Calculated properties

r²SCAN run on La2Fe2GaGe3 in P1 finished: mean atomic volume = 20.2 Å^3/atom
r²SCAN run on Nb2Cr4C3 in P4/nmm, tetragonal finished: mean atomic volume = 11.7 Å^3/atom
r²SCAN run on Si2B2O7 in C2/m finished: mean atomic volume = 7.7 Å^3/atom
r²SCAN run on NbVMn4 in F-43m, cubic finished: mean atomic volume = 13.8 Å^3/atom
r²SCAN run on MnFePt2 in P4/mmm, tetragonal finished: mean atomic volume = 14.3 Å^3/atom
r2SCAN+rVV10 run on Cs2Ag2HgZnAs2 in C2/m, monoclinic finished: mean atomic volume = 32.2 Å^3/atom
r²SCAN run on LaTi4Pd2 in P4/nmm, tetragonal finished: mean atomic volume = 19.4 Å^3/atom
r2SCAN+U run on Fe3O2F5 in P2_1/c, monoclinic finished: mean atomic volume = 11.8 Å^3/atom
r2SCAN+rVV10 run on K2NaLiNb4O8 in P3m1 finished: mean atomic volume = 11.3 Å^3/atom
r²SCAN run on InGe14Sb in F-43m, cubic finished: mean atomic volume = 24.4 Å^3/atom
r2SCAN+U+rVV10 run on Fe3S2Cl5 in Imm2 finished: mean atomic volume = 22.8 Å^3/atom
r²SCAN run on ZrTi2Fe2Rh3Sn3 in P3m1, trigonal finished: mean atomic volume = 16.7 Å^3/atom
r²SCAN run on BaSr2MoSe6 in P2, monoclinic finished: mean atomic volume = 29.8 Å^3/atom
r²SCAN run on W2Ga5 in P4/mbm, tetragonal, spin polarisation off finished: mean atomic volume = 15.9 Å^3/atom
r2SCAN+rVV10 run on PtSnS2 in Pmn21 finished: mean atomic volume = 19.2 Å^3/atom
r2SCAN+U+rVV10 run on ε-FeO(OH) finished: mean atomic volume = 8.2 Å^3/atom; vs experiment: volume 8.19 Å³/atom (diffraction)